Simulation summary

LDA predicts that CoPdTe4 in P2/m (remark: without LO-TO splitting) has a highest optical phonon frequency at Γ of 251 cm-1.

LDA gives Al5GaN6 in P4/mmm (remark: without LO-TO splitting) a highest optical phonon frequency at Γ of 831 cm-1.

SevenNet-0 (machine-learned potential) predicts that AgAuK4PSb in Cm (remark: without LO-TO splitting) has a highest optical phonon frequency at Γ of 303 cm-1.

MACE-MPA-0 (machine-learned potential) gives HgZn2O3 in P3m1 (remark: without LO-TO splitting) a highest optical phonon frequency at Γ of 548 cm-1.

PBEsol gives MoSiSn in P3212 (-2% (0001) biaxial strain) (remark: without LO-TO splitting) a highest optical phonon frequency at Γ of 341 cm-1.

RPBE gives RhCoAl2 in P4/mmm (remark: without LO-TO splitting) a highest optical phonon frequency at Γ of 364 cm-1.

CHGNet 0.3.0 (machine-learned potential) predicts that zinc-blende AsIn (-1.2% (111) biaxial strain) (remark: without LO-TO splitting) has a highest optical phonon frequency at Γ of 125 cm-1. Experimentally, unstrained AsIn (F-43m) has a highest zone-centre phonon of 216.3 cm⁻¹ (Raman line scan).

PBE predicts that HfO2PbS in P4/mmm (at 9 gigapascals) (remark: without LO-TO splitting) has a highest optical phonon frequency at Γ of 534 cm-1.

PBEsol predicts that ordered TaAs0.5P0.5 in Imm2 (remark: without LO-TO splitting) has a highest optical phonon frequency at Γ of 385 cm-1.

PET-MAD-S 1.6 (machine-learned potential) gives CuS in P42/mmc (at 10 gigapascals) (remark: without LO-TO splitting) a highest optical phonon frequency at Γ of 405 cm-1. In experiments on CuS (P63/mmc), the highest zone-centre phonon is 475 cm⁻¹ (film, Raman spectroscopy).

PBE+D3(BJ) predicts that ordered In0.5Al0.5P0.5As0.5 in R3m (remark: without LO-TO splitting) has a highest optical phonon frequency at Γ of 383 cm-1.

MACE-MPA-0 (machine-learned potential) gives GeHfO6Zr in P3m1 (remark: without LO-TO splitting) a highest optical phonon frequency at Γ of 584 cm-1.

PBE gives ordered Rb0.5K0.5Cl in P4/mmm (+1.5% [100] uniaxial strain) (remark: without LO-TO splitting) a highest optical phonon frequency at Γ of 135 cm-1.

PBE+D3(BJ) gives ordered In0.5Ga0.5Se in R3m (+1% (0001) biaxial strain) (remark: without LO-TO splitting) a highest optical phonon frequency at Γ of 263 cm-1.

MACE-MPA-0 (machine-learned potential) predicts that N5Ta2W3 in Cm (remark: without LO-TO splitting) has a highest optical phonon frequency at Γ of 495 cm-1.

PBEsol predicts that ordered In0.4Ga0.2Al0.4P in R3m (+2.4% [1-100] uniaxial strain) (remark: without LO-TO splitting) has a highest optical phonon frequency at Γ of 448 cm-1.